Calculated properties

Task: estimate the DFT-HSE06 result for monoclinic Mg2Zn3Se3TeS (space group Cm).
Answer: theoretical smallest valence-to-conduction band gap at the same k-point 2.173 eV

Task: estimate the DFT-r2SCAN result for LaTeBr (space group P4/nmm) (remark: without LO-TO splitting).
Answer: highest phonon wavenumber at q = 0 (without LO–TO splitting) 170 1/cm

Q: What does DFT-r2SCAN give for cubic Ti-W-Ni compound Ti2WNi (space group Fm-3m) (uniaxially strained by +0.5% along [001])?
A: The crystal density is 9.657 g cm⁻³, the nearest-neighbor distance averaged over all atoms is 2.663 Å, the shortest Ti–neighbor distance in the first coordination shell is 2.663 Å, the longest Ti bond length in the first coordination shell is 2.663 Å and the ⟨ε⊥⟩ is -0.144 %.

Q: What does DFT-HSE06 give for SrCu2O2 (space group I41/amd) (+1.5% biaxial strain in the (001) plane, other dimensions held)?
A: The theoretical bandgap is 3.3 eV.
In experiments on unstrained SrCu2O2 (I41/amd), the band gap is 3.3 eV.

Task: estimate the rVV10 result for rhombohedral Hf3S2SeTe3 (space group R3) (-2% biaxial strain parallel to (0001)).
Answer: average volume per atom 27 Å^3/atom

Task: estimate the DFT-r2SCAN result for orthorhombic Cu2SiS3 (space group Cmc2_1) (uniaxially strained by +2% along [100]).
Answer: elastic strain energy 2.324 meV atom⁻¹ and stress along the uniaxial loading direction (positive for tension) 2.140 GPa

Task: estimate the DFT-PBEsol result for orthorhombic Sc-Rh-Pt-Au compound ScRhPtAu (space group Pmmm).
Answer: compression modulus 198 GPa

Task: estimate the mBEEF result for trigonal CaMg5P4 (calcium magnesium phosphide) (space group P-3m1).
Answer: average volume per atom 20 Å^3/atom